Calculated properties

SevenNet-0 (machine-learned potential) run on rhombohedral SrNiSi2 (space group #160) finished: E_form = -0.54 eV per atom
HSE06 run on LaYS2 (space group P4/mmm) finished: computed Eg = 0.00 eV
HSE06 run on MgHg3Se4 (space group Pm-3m) finished: E_form = -0.40 eV per atom
GGA-PBEsol run on Al2SSe2 (space group Cc) finished: bulk modulus = 31 GPa
GFN1-xTB (tight binding) run on rhombohedral In5NP2As2 (space group #160), under biaxial strain of -0.8% in the (0001) plane (remark: without LO-TO splitting) finished: ω_max(Γ) = 445 cm^-1
HSE06 run on TiAuAl (space group P-6m2) finished: computed Eg = 0.00 eV
HISS run on orthorhombic InAlSb2 (space group #59) (remark: doubtful: it relaxed to a cell whose proportions differ from the given one's by over 8%) finished: electronic DOS in a window of about ±0.2 eV centered on the Fermi energy = 0.284 states/eV per atom
GGA-PBEsol run on AgZnSbO4 (space group I-4) (remark: doubtful: the gap is so narrow that the bands may be inverted) finished: conduction-band effective mass = 0.24 m₀
PET-OMat-S (machine-learned potential) run on tetragonal Mg3Ti2Ru (space group #123) (remark: without LO-TO splitting) finished: ω_max(Γ) = 283 cm^-1
PET-OMat-S (machine-learned potential) run on orthorhombic Ta2PdSi2 (space group #71) finished: lowest optical-branch frequency at the BZ center (negative for an imaginary mode) = 70.86 cm^-1
LDA run on tetragonal Cd5S4Se (space group #82) finished: hole effective mass mh* harmonically averaged over directions = 0.206 m₀
HISS run on AlSb (space group P42/mnm), on the lattice of GaSb (remark: without LO-TO splitting) finished: ω_max(Γ) = 354 cm^-1 [lab value: unstrained AlSb (F-43m): highest zone-centre phonon = 319 cm⁻¹ (infrared reststrahlen reflectivity)]
GGA-PBEsol run on cubic RaSnO3 (space group #221) finished: computed Eg = 0.45 eV
GW (G₀W₀@HSE06) run on monoclinic HgBeZn2S2Se2 (space group #3) finished: computed Eg = 2.44 eV
r²SCAN run on orthorhombic Co5As (space group #65) (remark: doubtful) finished: average volume per atom = 11.2 Å³ per atom
r²SCAN run on orthorhombic carbon dioxide (space group #33) finished: shear modulus (VRH average) = 140.7 GPa, Hill Young's modulus EH = 320.8 GPa, Poisson's ratio (Hill) = 0.141, polycrystalline longitudinal sound velocity = 10.22 km/s, isotropic aggregate VS = 6.609 km/s [lab value: CO2 (Pa-3): Poisson's ratio = 0.26 (80 K), longitudinal speed of sound = 2.9 km/s (80 K, sound velocity measurement by Yamashita and Kato), transverse speed of sound = 1.65 km/s (80 K, sound velocity measurement by Yamashita and Kato); CO2 (solid, Pa-3): Young's modulus = 13.12 GPa (80 K)]
PET-OMAD-S (machine-learned potential) run on rhombohedral Cd3ZnSeTe3 (space group #160) finished: bulk modulus = 44 GPa
GGA-PBEsol run on hexagonal ZrNb2N3 (space group #187) finished: E_form = -1.49 eV per atom
GGA-PBEsol run on orthorhombic AgAlSeS (space group #24) finished: average volume per atom = 22.3 Å³ per atom
GGA-PBEsol run on In4AlN5 (space group I-4m2) finished: lowest optical-branch frequency at the BZ center (negative for an imaginary mode) = 81.89 cm^-1
SCAN run on FeB (space group P-6m2), +2.25% biaxial strain in the (11-20) plane finished: electronic DOS in a window of about ±0.2 eV centered on the Fermi energy = 0.416 states/eV per atom, avg. Fermi velocity vF = 3.809 10⁵ m/s, strain energy = 15.77 meV per atom, mean in-plane stress (negative in compression) = 13.76 GPa
MACE-MPA-0 (machine-learned potential) run on hexagonal Sr3ZnGa3Si2 (space group #189) finished: average volume per atom = 23.2 Å³ per atom
SevenNet-l3i5 (machine-learned potential) run on orthorhombic SnPb2SiO8 (space group #71) finished: lowest optical-branch frequency at the BZ center (negative for an imaginary mode) = 59.47 cm^-1
r²SCAN run on cubic copper selenophosphate (space group #215) finished: lowest optical-branch frequency at the BZ center (negative for an imaginary mode) = 58.26 cm^-1
optB88-vdW run on hexagonal Lu2Mg (space group #194) (remark: doubtful: it includes the strain energy of another functional's geometry) finished: E_form = 0.05 eV per atom
r²SCAN run on tetragonal La2TaNb3Ru6 (space group #107) finished: electronic DOS in a window of about ±0.4 eV centered on the Fermi energy = 0.583 states/eV per atom, maximum zone-centre phonon frequency ω_max of the modelled cell = 259.0 cm^-1
LDA run on tetragonal MgSc2Sn (space group #123) (remark: without LO-TO splitting) finished: ω_max(Γ) = 282 cm^-1
PET-OMat-S (machine-learned potential) run on tetragonal K2Ca2AsP (space group #115) finished: bulk modulus = 29 GPa
HSE06 run on monoclinic Ti3TaSe6Te2 (space group #10), fixed Hf3TaSe6Te2 cell finished: computed Eg = 0.00 eV
GGA-PBEsol run on Cu2ZrAs2 (space group P-3m1) (remark: without LO-TO splitting) finished: ω_max(Γ) = 247 cm^-1
AM05+SOC run on tetragonal LaCoAs (space group #109) finished: total magnetic moment per atom = 0.10 μB/atom
HSE06 run on monoclinic Sc2CuAgSn2S6 (space group #8), under uniaxial strain of +1% in the [100] direction finished: computed Eg = 1.51 eV